Pt1 Ru2(1 1 0) (C2/m), 5.2 Å film; r2SCAN meta-GGA; work function 4.64 eV
3R-tantalum disulfide, isolated sheet, 3 layers; r2SCAN meta-GGA; work function 6.08 eV; vs observed: TaS2 (P63/mmc): work function = 5.6 eV
palladium(0 0 1) (Fm-3m), 5.8 Å film; LDA+SOC; work function 5.51 eV; vs observed: Pd (Fm-3m): work function = 4.98 eV (mean value over faces)
mercury(11-20) (P6_3/mmc), 21.1 Å film; r2SCAN+D3(BJ)-ATM; work function 4.67 eV; vs observed: Hg (solid, R-3m): work function = 4.46 eV (polycrystal, 173 K, photoemission)
Cd1 Co1 Ge1 Ni1(1 1 0) (P4mm), 8.0 Å film; DFT-LDA; work function 4.67 eV
Hf1 Zn1 Zr1(1 1 0) (I4mm), 4.5 Å film; DFT (PBE); work function 4.21 eV
delta-hafnium nitride(0 0 1), 6.7 Å film; DFT (PBEsol); work function 2.30 eV; vs observed: HfN (Fm-3m): work function = 3.7 eV
Ge2 Si2 Ti1 Zr1(1 0 0) (C2), 8.7 Å film; DFT-LDA; work function 4.30 eV
EuGe2-type calcium disilicide(11-20) (P-3m1), 15.5 Å film; DFT (PBEsol); work function 3.97 eV
AlCu (P4/mmm), (110) surface, 11.8 Å film; DFT (PBE); work function 4.43 eV
Ge1 Ni2 Si1 Ti2(1 0 0) (Pmn2_1), 3.7 Å film; optB88-vdW; work function 4.33 eV
WSn2 (P6222), (0001) surface, 15.0 Å film; r2SCAN meta-GGA; work function 4.15 eV
WGeSi (I4mm), (110) surface, 11.5 Å film; DFT (PBEsol); work function 4.42 eV
Ba1 Li2 Si1(1 0 0) (Pmmn), 7.0 Å film; PW91 (remark: doubtful); work function 2.44 eV
As1 Cu1 S1, (001)-oriented film, about 11 Å thick; PBE+D4; work function 4.80 eV
VMoN2 (P-6m2), (11-20) surface, 7.1 Å film; DFT (PBEsol); work function 4.30 eV
ZrSnS4 (P2/m), sheet, 5 layers; rVV10; work function 6.54 eV
CoTi, (110) film, about 8 Å thick, with Zr for the outermost Ti; revPBE; work function 3.38 eV
titanium monosilicide(1 1 0) (Fm-3m), 5.3 Å film; DFT (PBEsol); work function 4.48 eV
gamma-TiCu(1 0 0), 9.2 Å film; DFT (PBE); work function 3.61 eV
Cu2Sb-type manganese aluminum germanide(1 0 0), 5.8 Å film; DFT (PBEsol); work function 4.64 eV
C3 Hf1 Nb1 Ta1(0 1 0) (Imm2), 9.0 Å film; r2SCAN+D3(BJ); work function 3.40 eV
3R-niobium diselenide, isolated sheet, 4 layers; DFT (PBEsol); work function 5.60 eV; vs observed: NbSe2 (P63/mmc): work function = 5.9 eV
MgAl5 (C2/m), (010) surface, 5.8 Å film; DFT (PBEsol); work function 4.08 eV
Ag1 Au4(10-11) (R-3m), 10.1 Å film; PBE+D4; work function 5.05 eV
hafnium monosilicide, (100)-oriented film, about 14 Å thick, with Ti for the outermost Hf; optB88-vdW; work function 3.38 eV
Re1 S1 Te1(0 0 1) (F-43m), 10.0 Å film; DFT-LDA; work function 4.84 eV
hexagonal close-packed nickel(0001), 8.0 Å film; DFT (PBE); work function 5.15 eV; vs observed: Ni (fcc, Fm-3m): work function = 5.15 eV
C40 molybdenum disilicide(0001), 10.9 Å film; DFT (PBE); work function 4.19 eV; vs observed: MoSi2 (I4/mmm): work function = 4.5 eV
Al12 Ta1, (001)-oriented film, about 8 Å thick, with Ag for the outermost Al; DFT (PBE); work function 4.44 eV
D0a MoNi3(1 0 0), 6.3 Å film; DFT (PBEsol); work function 5.07 eV
NiB, (001) film, about 9 Å thick; DFT (PBEsol); work function 5.32 eV